Crystal; Symmetry; System; Method; Result; measured
InAl3P2Sb2; Cm, monoclinic; +1% biaxial strain in the (001) plane; RS-DDH; calculated lowest direct band-gap energy E_dir 1.640 eV; -
BN; Fmm2; +4.5% shear strain between [100] and [010]; non-SCC DFTB+LJ (tight binding); calculated lowest direct band-gap energy E_dir 3.840 eV; BN (hexagonal (h-BN), P63/mmc): smallest direct gap 6.45 eV (film, doped, 300 K, photocurrent excitation spectroscopy)
polar orthorhombic ZrO2; -; -; DSH; calculated lowest direct band-gap energy E_dir 6.626 eV; ZrO2 (monoclinic, P21/c): smallest direct gap 5.3 eV (electron energy loss spectroscopy)
CsCuSe; Cmcm, orthorhombic; -2.4% uniaxial strain along [100]; PBE0+SOC; "calculated lowest direct band-gap energy E_dir 3.382 eV; strain energy per atom 1.107 meV atom⁻¹; stress along the uniaxial loading direction (positive for tension) -0.389 GPa"; -
RhAlF6; R-3, rhombohedral; -; DFT-HSE06; "calculated lowest direct band-gap energy E_dir 4.303 eV; direction-averaged hole mass mh (harmonic mean) 4.498 mₑ; G_VRH 49.60 GPa; polycrystalline Young's modulus (Hill) 109.1 GPa; elastic tensor component C11 98.67 GPa; elastic tensor component C12 -17.26 GPa"; -
Mg2SnS3O; Cm, monoclinic; +1.8% shear strain between [001] and [010]; DFT-r2SCAN; calculated lowest direct band-gap energy E_dir 0.764 eV; -
ZrGeO4; Cmmm, orthorhombic; -; LMBJ; calculated lowest direct band-gap energy E_dir 3.090 eV; -
Sr3Al2O6; I4/mmm, tetragonal; +1.6% biaxial strain in the (001) plane; DFT-r2SCAN; calculated lowest direct band-gap energy E_dir 2.909 eV; unstrained Sr3Al2O6 (Pa-3): band gap 6.3 eV
PbLaAuSeTe2; Cmcm, orthorhombic; -; DFT-HSE06; calculated lowest direct band-gap energy E_dir 1.369 eV; -
NaLi3Be2S4; Cm, monoclinic; -; DSH; calculated lowest direct band-gap energy E_dir 6.042 eV; -
Sr3AsFBr2; P4/mmm, tetragonal; -; DFT-HSE06; "calculated lowest direct band-gap energy E_dir 2.352 eV; direction-averaged hole mass mh (harmonic mean) 0.430 mₑ; G_VRH 21.42 GPa; polycrystalline Young's modulus (Hill) 52.73 GPa; elastic tensor component C11 80.72 GPa; elastic tensor component C12 12.73 GPa"; -
Pb6SSe5; C2/m, monoclinic; -0.5% biaxial strain in the (100) plane; DFT-HSE06; "calculated lowest direct band-gap energy E_dir 0.785 eV; strain energy per atom 0.357 meV atom⁻¹; mean in-plane stress σ∥ (positive = tensile) -0.393 GPa"; -
Mg3Hf2TiIr3Al3; Imm2; +1.5% biaxial strain in the (001) plane, other dimensions held; DFT-HSE06; calculated lowest direct band-gap energy E_dir 1.676 eV; -
LiBSe2; I-42d, tetragonal; at 1.5 GPa; DFT-r2SCAN; calculated lowest direct band-gap energy E_dir 2.323 eV; -
Pb2CdSnSe4; R3m, rhombohedral; +0.8% uniaxial strain along [0001]; DFT-HSE06; "calculated lowest direct band-gap energy E_dir 0.690 eV; strain energy per atom 0.259 meV atom⁻¹; stress along the uniaxial loading direction (positive for tension) 0.394 GPa"; -
hexagonal ZnTe; P6_3mc, hexagonal; +2.25% shear strain between [1-100] and [11-20]; SCAN+rVV10; calculated lowest direct band-gap energy E_dir 1.621 eV; ZnTe (P63mc): band gap 2.3 eV (nanostructure, micro-photoluminescence of single nanowires at room temperature)
Y2In2AlN5; R-3m, rhombohedral; -; optB88-vdW; calculated lowest direct band-gap energy E_dir 1.632 eV; -
MoO3; P63; +2.4% biaxial strain in the (10-10) plane; DFT-HSE06; calculated lowest direct band-gap energy E_dir 3.841 eV; MoO3 (orthorhombic alpha-MoO3, Pnma): smallest direct gap 3.2 eV (nanostructure, diffuse reflectance spectroscopy)
Al2SSe2; Cc, monoclinic; -1% biaxial strain in the (010) plane; DFT-HSE06; calculated lowest direct band-gap energy E_dir 3.617 eV; -
brownmillerite-type Sr2In2O5; -; +2% uniaxial strain along [001]; LMBJ; calculated lowest direct band-gap energy E_dir 2.942 eV; -
Ba2SrAl2As4; C2/m; on the lattice of Ba2CaAl2As4; DFT-HSE06; calculated lowest direct band-gap energy E_dir 0.803 eV; -
sellaite (MgF2); -; -; DFT-HSE06; calculated lowest direct band-gap energy E_dir 9.446 eV; band gap 12.4 eV (reflectance)
Sc2Hf2O7; C2/m, monoclinic; -; DFT-HSE06; "calculated lowest direct band-gap energy E_dir 6.201 eV; direction-averaged hole mass mh (harmonic mean) 1.923 mₑ"; -
Cd2Zn3SeTe4; R3m, rhombohedral; -; HISS; calculated lowest direct band-gap energy E_dir 1.745 eV; -